Calculated properties

Formula & Symmetry & System & Theory & Remark & Result & experiment \\
\hline
Fe$_2$AlB$_2$ & Cmmm & +1.8% shear strain between [100] and [001] & r²SCAN & - & average DOS within approximately ±0.2 eV of the Fermi level 0.141 states/eV per atom; spin polarization near E$_F$ 64.31 %; largest single-site spin moment (m$_{max}$) 1.602 μB & unstrained Fe2AlB2 (Cmmm): ordered moment 1.19 μB (powder, for Fe, 2 K, saturation magnetization per Fe atom) \\
ZrTiPd$_2$Si$_4$ & Pm & - & GGA-PBEsol & - & mean atomic volume 15.2 Å3/atom & - \\
TiTa$_2$W$_6$ & P-31m & - & SevenNet-0 (machine-learned potential) & - & E$_f$ -0.23 eV/atom & - \\
BaCaCu8P4 & C2/m & - & GGA-PBEsol & - & E$_f$ -0.41 eV/atom & - \\
CaTiCl$_5$ & C2/c & - & vdW-DF2 & doubtful & effective mass of electrons 3.25 mₑ & - \\
Zr$_2$MnIr$_2$CuAl$_2$ & Fmm2 & +1.5% biaxial strain in the (100) plane & MS-PBEl & - & average DOS within approximately ±0.4 eV of the Fermi level 0.366 states/eV per atom & - \\
YRh$_2$Al$_2$ & I4/mmm & on the lattice of YCo2Al2 & MACE-MPA-0 (machine-learned potential) & - & shear modulus (VRH average) 34.31 GPa; Hill Young's modulus E$_H$ 97.47 GPa; elastic constant C$_{11}$ 244.2 GPa; elastic constant C$_{12}$ 154.9 GPa; elastic constant C$_{13}$ 202.3 GPa; elastic constant C$_{33}$ 280.1 GPa & - \\
TaMnRhPt & Pmmm & spins up-up-down & r²SCAN & doubtful & ΔE vs. the calculation with initially parallel spins 156.7 meV per Mn atom & - \\
Ba3CrN3 & Cmcm & - & GGA-PBEsol & - & E$_f$ -0.78 eV/atom & - \\
titanite-type CaGe2O5 & C2/c & at 12 GPa & GGA-PBEsol & - & orientationally averaged effective hole mass (harmonic average) 2.629 mₑ; median ħω of optical transitions 10.13 eV & - \\
Ge$_6$Se$_5$Te & C2/m & +1% uniaxial strain along [010] & MACE-MPA-0 (machine-learned potential) & - & mean atomic volume 23.8 Å3/atom & - \\
VSnGe & P3112 & - & PET-OMat-S (machine-learned potential) & - & E$_f$ 0.05 eV/atom & - \\
Ba$_2$HfSe$_4$ & P2$_1$/m & +1.12% shear strain between [100] and [010] & MACE-MPA-0 (machine-learned potential) & - & E(ε) − E(0) -0.095 meV atom⁻¹; shear stress component -0.063 GPa & - \\
Ag2CaSnO4 & P2/m & - & r²SCAN & - & volumetric mass density 6.613 g cm⁻³; ⟨d$_{NN}$⟩ 2.205 Å; cell parameter a 5.872 Å; lattice constant b 3.245 Å; cell length c 6.418 Å; β angle of the conventional unit cell 115.8 degrees & - \\
α′-Ag3In & Pm-3m & - & PET-OMAD-S (machine-learned potential) & without LO-TO splitting & highest optical phonon frequency at Γ 157 cm^-1 & - \\
V$_2$Re$_2$C$_3$ & C2/m & - & r²SCAN & - & mean distance between the rhenium site and the 4 closest atoms 2.121 Å & - \\